With DFT-PBEsol, we obtain for KLiO2 in P63/mmc a mean atomic volume of 13 Å³/atom.
Calculations on PbSe<sub>5</sub>Sn<sub>4</sub> in I4/mmm, tetragonal with PET-OMAD-S (machine-learned potential) yield a mean atomic volume of 27 Å³/atom.
Calculations on Sb in Pm-3m, cubic with DFT-PBEsol yield a mean atomic volume of 29 Å³/atom. In the lab, it shows a volume of 31.55 Å³/atom (diffraction).
Calculations on 10H-SiC in P3m1 with GFN1-xTB (tight binding) yield a mean atomic volume of 11 Å³/atom. When it is measured, the volume is 10.34 Å³/atom (diffraction).
With DFT-PBE, we obtain for TiRh3 in Pm-3m a mean atomic volume of 14 Å³/atom. When it is measured, the volume is 13.96 Å³/atom (diffraction).
With DFT-PBE, we obtain for AlCNbTi in P6<sub>3</sub>mc, hexagonal a mean atomic volume of 14 Å³/atom.
With DFT-PBE, we obtain for In<sub>3</sub>La in Pm-3m, cubic a mean atomic volume of 27 Å³/atom.
With SevenNet-l3i5 (machine-learned potential), we obtain for In<sub>2</sub>O<sub>6</sub>SnZn in R-3, rhombohedral a mean atomic volume of 13 Å³/atom.